DFT results

When Mg2PdAg [P4/mmm] is calculated with OFR2, the volume is 16.5 Å³/atom.
When Rb2LiRhBr6 [P-3m1] ([11-20] axis strained uniaxially by +1%) is calculated with r2SCAN, the static dielectric constant is 7.8.
When Co3PtN [Pm-3m] is calculated with r2SCAN, the magnetic moment is 1.11 μB/atom.
When Ba2HfTiRh2Sb4 [C222] is calculated with r2SCAN, the density is 7.400 g/cm³, the mean distance to the nearest neighbour is 2.886 Å, the lattice constant a is 5.979 Å, the lattice constant b is 14.99 Å, the lattice constant c is 5.979 Å and the mean distance from the Sb site to its 4 nearest neighbours is 2.741 Å.
We ran r2SCAN on sphalerite-type cadmium(II) selenide and found that its volume is 28.9 Å³/atom. Experimentally, CdSe (P63mc) has a volume of 28.05 Å³/atom (diffraction).
We ran r2SCAN on scheelite-type barium tungsten oxide and found that its lattice constant a is 5.653 Å, its lattice constant c is 12.66 Å, its density is 6.323 g/cm³, its mean distance to the nearest neighbour is 1.952 Å and its mean distance from Ba to its 8 nearest neighbours is 2.765 Å. In the lab, BaWO4 (I41/a) shows a = 5.64, c = 12.689 Å (tetragonal) and a density of 6.4 g/cm³ (tetragonal).
When SrZn2 [P4/nmm] is calculated with r2SCAN+D3(BJ), the volume is 24.0 Å³/atom. When SrZn2 (Imma) is measured, the volume is 24.28 Å³/atom (diffraction).
We ran HSE06 on In5Ga2P5As2 [R3m] (pressure: 3 GPa) and found that its lattice constant a is 4.072 Å, its lattice constant c is 70.07 Å, its density is 5.043 g/cm³, its mean distance to the nearest neighbour is 2.456 Å, its shortest distance from P to its first shell of neighbours is 2.338 Å and its longest distance from P to its first shell of neighbours is 2.529 Å.